{"compound": "hexagonal CdO (cadmium oxide)", "space_group": "P6_3/mmc, no. 194", "method": "HSE12s", "cell volume per atom [Å^3/atom]": 15.3, "lab value": "CdO (Fm-3m): volume = 12.94 Å³/atom (diffraction)"}
{"compound": "orthorhombic Rb3CuI2 (rubidium copper iodide)", "space_group": "Immm, no. 71", "method": "DFT-HSE06", "first-shell Rb bond distance (max.) [angstrom]": 3.720}
{"compound": "Ca2MgSbAs", "space_group": "Cmc21", "method": "DFT-PBEsol", "CBM effective mass [m_0]": 0.31}
{"compound": "trigonal MgBe5S2Te4", "space_group": "P3m1, no. 156", "system": "+3% [0001] uniaxial strain", "method": "DFT-r2SCAN", "strain energy Es [meV atom⁻¹]": 7.702, "uniaxial tensile stress (negative in compression) [GPa]": 3.794}
{"compound": "tetragonal Ba2HfS4 (barium hafnium sulfide)", "space_group": "I4/mmm, no. 139", "system": "-2.25% biaxial strain in (001), no Poisson relaxation", "method": "DFT-HSE06", "theoretical band gap [eV]": 1.39}
{"compound": "Ba2MgS3", "space_group": "P-3m1", "method": "DFT-r2SCAN", "orientationally averaged effective hole mass (harmonic average) [m_0]": 0.589}
{"compound": "rhombohedral ordered In0.2Al0.8N", "space_group": "R-3m, no. 166", "method": "DSH", "remark": "doubtful: differences from other cells or methods may come from unequal k-meshes, smearings or other settings", "theoretical smallest direct gap [eV]": 5.134, "lab value": "In0.2Al0.8N (alloy, P63mc): band gap = 4.24 eV (film, along c, 300 K, spectroscopic ellipsometry)"}
{"compound": "hexagonal Sc2SbSe", "space_group": "P-6m2, no. 187", "method": "DFT-HSE06", "density of states N(E) averaged over approximately EF ± 0.2 eV [states/eV per atom]": 0.361, "Fermi-surface average of vF [10⁵ m/s]": 5.356}
{"compound": "orthorhombic InTe (indium telluride)", "space_group": "Immm, no. 71", "method": "SG4", "theoretical band gap [eV]": 0.00, "lab value": "InTe (tetragonal TlSe-type, I4/mcm): band gap = 0.4 eV (77 K, scanning tunnelling spectroscopy)"}
{"compound": "cubic Laves phase ZrCo2", "method": "DFT-r2SCAN", "lattice parameter a [angstrom]": 6.839, "volumetric mass density [g/cm^3]": 8.685, "average nearest-neighbor distance [angstrom]": 2.557, "lab value": "a = 6.951 Å (MgCu2 type (C15)), density = 8.46 g/cm³"}
{"compound": "trigonal MoSiGe", "space_group": "P3_212, no. 153", "system": "(0001)-plane biaxial strain: +0.75%", "method": "DFT-HSE06", "theoretical band gap [eV]": 0.49}
{"compound": "YGaO2S", "space_group": "P4mm", "method": "QSGW", "theoretical smallest direct gap [eV]": 4.688}